Computed values

We ran CAM-B3LYP on PbAt2 in No. 186 (under uniaxial strain of +2.4% in the [11-20] direction, other dimensions fixed) and found that its calculated band gap is 4.6 eV.

We ran HSE06 on In3GaPSb3 in No. 6 and found that its calculated band gap is 0.0 eV.

We ran HSE06 on lutetium oxysulfide in No. 194 and found that its calculated band gap is 4.1 eV. Experimentally, Lu2O2S (P-3m1) has an optical gap of 4.48 eV (at an unstated temperature, by diffuse reflectance, on a powder).

We ran PBEsol+DMFT on δ′-niobium nitride (external pressure of 10 GPa) and found that its calculated band gap is 0.0 eV. Experiment gives NbN (Fm-3m) at ambient pressure a band gap of 0 eV (a metal, no gap).

We ran PBEsol on LaZnAs (lanthanum zinc arsenide) in No. 63 and found that its calculated band gap is 0.0 eV.

When CN in No. 58 is calculated with HSE06, the calculated band gap is 5.2 eV.

When Zr4CO3 in No. 10 is calculated with WC, the calculated band gap is 0.0 eV.

When zinc-blende BeS in F-43m is calculated with QSGW, the calculated band gap is 4.9 eV. As measured, it has a band gap of 5.5 eV.

When Al2Si (aluminum silicide) in No. 129 (constrained to the Mg2Si lattice) is calculated with HSE12s, the calculated band gap is 0.0 eV.

We ran PBEsol on NaCaScF6 (sodium calcium scandium fluoride) in No. 143 and found that its calculated band gap is 6.4 eV.

When Ba2RuZnN (barium ruthenium zinc nitride) in No. 123 is calculated with MS0, the calculated band gap is 0.0 eV.

When SrPtWO6 (strontium platinum tungsten oxide) in No. 149 is calculated with mBJ, the calculated band gap is 2.8 eV.

When lead metasilicate in No. 221 is calculated with LC-ωPBE, the calculated band gap is 8.1 eV.

We ran HSE06 on NaLiSn2F6 (sodium lithium tin fluoride) in No. 146 and found that its calculated band gap is 5.1 eV.

We ran PBEsol on NaLi2Se9 (sodium lithium selenide) in No. 44 and found that its calculated band gap is 0.0 eV.

When Al3GaSe6 (aluminum gallium selenide) in No. 8 is calculated with HSE06, the calculated band gap is 3.0 eV.